{"formula": "Hg2ZnTe3", "sg": "I4/mmm", "xc": "HSE", "lowest zone-center optical phonon frequency (negative if imaginary) [1/cm]": -62.34}
{"formula": "Nb2Ru7Co", "sg": "P3m1, no. 156", "xc": "r²SCAN", "E_form [eV/atom]": 0.08}
{"formula": "rhombohedral LaFeO3", "sg": "R-3c", "xc": "DFT-LDA", "density of states within about 0.2 eV of the Fermi energy [states/eV per atom]": 0.475, "spin polarization near the Fermi level [%]": -50.29, "highest spin moment of any atom [μ_B]": 3.494, "experimental value": "LaFeO3 (Pnma): ordered moment = 4 μB (for Fe, 290 K, neutron powder diffraction)"}
{"formula": "C46H44N6O2", "sg": "P-1, no. 2", "xc": "DD-RSH-CAM", "calculated VBM–CBM gap [eV]": 1.79}
{"formula": "Mo3WTe8", "sg": "Imm2", "case": "-2.4% uniaxial strain along [100], other dimensions held", "xc": "r²SCAN+rVV10", "remark": "doubtful", "conduction-band effective mass [m_e]": 0.47}
{"formula": "BaMnO2", "sg": "P3_121, no. 152", "xc": "r²SCAN", "net magnetic moment μ [μ_B/atom]": 1.25}
{"formula": "Ti4MoCu3", "sg": "P4/mmm, no. 123", "xc": "r²SCAN", "net magnetic moment μ [μ_B/atom]": 0.29}
{"formula": "Pb2CdSnS4", "sg": "R-3m, no. 166", "xc": "HISS", "calculated min. direct gap [eV]": 0.950, "hole conductivity effective mass (directional harmonic mean) [m_e]": 0.301}
{"formula": "Zr5In2Pb", "sg": "I4/mmm, no. 139", "xc": "vdW-DF-cx", "remark": "doubtful: it includes the strain energy of another functional's geometry", "E_form [eV/atom]": -0.28}
{"formula": "Na3Ag3Bi2", "sg": "R-3m, no. 166", "xc": "MACE-MPA-0 (machine-learned potential)", "E_form [eV/atom]": -0.21}
{"formula": "TiMoFe2As4", "sg": "Pm", "xc": "r²SCAN", "avg. NN distance at the Ti site (6 neighbors) [Å]": 2.570}
{"formula": "Ti3MoCu3", "sg": "R3m, no. 160", "case": "4.5 GPa", "xc": "SOGGA", "density of states within about 0.2 eV of the Fermi energy [states/eV per atom]": 0.935}
{"formula": "Rh2Cd3", "sg": "P-3m1, no. 164", "xc": "MACE-MPA-0 (machine-learned potential)", "lowest zone-center optical phonon frequency (negative if imaginary) [1/cm]": 78.99}
{"formula": "FeNiMn2O6", "sg": "R3, no. 146", "xc": "vdW-DF-C09", "remark": "not the ground state", "density of states within about 0.2 eV of the Fermi energy [states/eV per atom]": 0.570, "spin polarization near the Fermi level [%]": -86.11, "highest spin moment of any atom [μ_B]": 3.764}
{"formula": "Ti2Mo3", "sg": "R-3m", "xc": "r²SCAN-L", "remark": "doubtful: it includes the strain energy of another functional's geometry", "E_form [eV/atom]": -0.14}
{"formula": "bismuth selenide", "sg": "R-3m, no. 166", "case": "2 GPa", "xc": "DFT-LDA", "density of states within about 0.2 eV of the Fermi energy [states/eV per atom]": 0.261}